crystal  space group  system  theory  remark  result  measured
CsTiI3  Pm-3m, cubic  -  SevenNet-l3i5 (machine-learned potential)  -  energy of formation -1.05 eV per atom  -
SnGeSeTe  R3m  Sb substituting for Te, 1 in 7  PET-MAD-S 1.6 (machine-learned potential)  -  substitution energy 0.57 eV  -
ZnTe (zinc telluride)  -  (10-10) surface slab, roughly 11 Å in thickness, outermost Te sites occupied by O  DFT (PBEsol)  -  mean distance to the nearest neighbour 2.304 Å; height between the outermost atoms 6.737 Å; distance from a replaced site to the nearest atom of the rest of the film 1.859 Å  -
Al2GeSiO7  Cm, monoclinic  -  DFT-LDA  -  computed smallest direct gap 3.777 eV  -
W3PdGe2Si3  Fmm2, orthorhombic  -  rev-vdW-DF2  -  computed band gap 0.00 eV  -
wurtzite AlSb  P63mc  -  HSE06@PBE  -  computed band gap 1.58 eV  AlSb (F-43m): band gap 1.6 eV
GaNbO4 (gallium niobate)  I-4m2, tetragonal  (100) surface, d_slab = 3.8 Å  r2SCAN meta-GGA  -  electron affinity 3.80 eV  -
OsRuAl4  C2/m, monoclinic  (100) surface, d_slab = 16.7 Å  HSE06 hybrid DFT  doubtful: the k-mesh, or the interpolation on it, may be too coarse  work function 2.86 eV  -